Computed values

Ti2DyNaO6 (Pmn21) was studied in DFT (r2SCAN), where its atomic volume equals 11 Å^3/atom.

Within DFT (r2SCAN), Ti3KN4 (P3m1) is found to have an atomic volume of 11 Å^3/atom.

Within hybrid DFT (HSE06), ZrAgYF8 (C2/c) is found to have an atomic volume of 13 Å^3/atom.

Within DFT (r2SCAN), InPt5CsTe2 (P4/mmm) is found to have an atomic volume of 23 Å^3/atom.

Within DFT (r2SCAN), Rh4VMg3 (Im-3m) is found to have an atomic volume of 14 Å^3/atom.

Within r²SCAN+rVV10, hessite (disilver telluride) is found to have an atomic volume of 23 Å^3/atom. Experiment gives it a volume of 22.61 Å³/atom (diffraction).

Within r²SCAN+U, TiWO10P2 (Pmn21) is found to have an atomic volume of 14 Å^3/atom.

Within DFT (r2SCAN), In6Ni9La2Sr (P6/mmm) is found to have an atomic volume of 18 Å^3/atom.

WBa2O5 (Pnma) was studied in DFT (r2SCAN), where its atomic volume equals 15 Å^3/atom.

Within DFT (r2SCAN), AlThBaP3 (Pnma) is found to have an atomic volume of 27 Å^3/atom.

Within DFT (r2SCAN), Ni5Si4 (P21/m) is found to have an atomic volume of 12 Å^3/atom.

Cu2LiAsS4 (I-4) was studied in HSEsol, where its atomic volume equals 18 Å^3/atom.

TaCsS2 (P63/mmc) was studied in r²SCAN+rVV10, where its atomic volume equals 22 Å^3/atom.

Within r²SCAN+D4, germanium disulphide (GeS2) (P-3) is found to have an atomic volume of 21 Å^3/atom. Experiment gives GeS2 (I-42d) a volume of 22.88 Å³/atom (diffraction).

Mo4Nb2C5 (C2/m) was studied in DFT (r2SCAN), where its atomic volume equals 12 Å^3/atom.

lanthanum sesquioxide (La2O3) (Pnma) was studied in DFT (r2SCAN), where its atomic volume equals 16 Å^3/atom. Experimentally, La2O3 (Ia-3) has a volume of 18.62 Å³/atom (diffraction).